According to r²SCAN, RuIr₂O₆ (P4₂/mnm, No. 136) has a mass density of 10.16 g/cc, an E_hull (compound itself excluded from the hull) of -2 meV/atom, a cohesive energy of the solid of 5.22 eV/atom and a density of states at the Fermi level of 0.36 per eV per atom.
At the r²SCAN+U level, GaV₃O₆ (Ia3̄, No. 206) shows a maximum local magnetic moment of 1.52 Bohr magnetons, a volume magnetization μ0M of 0.00 T and an energy of the lowest non-ferromagnetic order relative to the ferromagnetic state of -13 meV per magnetic atom.
At the HSE06 level, delafossite EuCuO₂ shows a calculated band-gap energy of 2.02 eV.
When AlBO3 (R-3c) is measured, the bulk modulus is 207.2 GPa (synchrotron powder XRD in a diamond anvil cell at room temperature). At the r²SCAN level, AlBO₃ (P2₁/c, No. 14) shows a bulk elastic modulus of 247 GPa.